DFT results

K2YO6Br (Fm-3m, cubic) was studied in DFT (r2SCAN), where its static dielectric constant ε0 equals 16.
Within DFT (r2SCAN), PbMg3SeTe3 (P3m1, trigonal) (remark: without LO-TO splitting) is found to have a highest-frequency Γ mode without LO–TO splitting of 290 cm^-1.
Experiment gives NbN (hexagonal epsilon-NbN, P63/mmc) at ambient pressure a bulk modulus of 373.3 GPa (ceramic, 300 K, ultrasonic interferometry). WC-type NbN (P = 7.5 GPa) was studied in DFT-PBEsol, where its compression modulus equals 370 GPa.
Within PET-OMAD-S (machine-learned potential), Y6P3TeS2 (C2/m) is found to have a heat of formation of -1.8 eV per atom.
Na3Sr3AsSb2 (P-62m, hexagonal) was studied in r²SCAN+SOC, where its V/N equals 30 Å3/atom.
Within r²SCAN+D3(BJ)-ATM, KZn2BO3Cl2 (R32, rhombohedral) is found to have a heat of formation of -2.1 eV per atom.
V2TiO5 (Cmcm, orthorhombic) was studied in hybrid DFT (HSE06), where its maximum local spin moment equals 1.613 μB.
Within r²SCAN+D3(BJ), Hf2SnS4TeSe (Cm) is found to have a heat of formation of -1.2 eV per atom.
Within HISS, ScCuSn (P6_3mc, hexagonal) is found to have an average DOS within approximately ±0.2 eV of the Fermi level of 0.118 states/eV per atom.
Measurements on Ge0.25Si0.75 (alloy, amorphous) find a thermal conductivity of 0.76 W/(m K) (298 K, cross-plane, sputtered film). ordered Ge0.25Si0.75 (P2/m, monoclinic) was studied in DFT-PBEsol, where its wavenumber of the lowest-lying optical phonon at the Brillouin zone centre (negative if imaginary) equals 78.23 cm^-1, its average κL at room temperature equals 52.38 W/m·K and its average κL at room temperature (isotopically pure) equals 58.10 W/m·K.
CaYZn4 (F-43m, cubic) was studied in DFT (LDA), where its heat of formation equals -0.3 eV per atom.
In experiments on TaC (Fm-3m), the volume is 11.04 Å³/atom (diffraction). rock-salt TaC was studied in DFT-PBEsol, where its V/N equals 11 Å3/atom.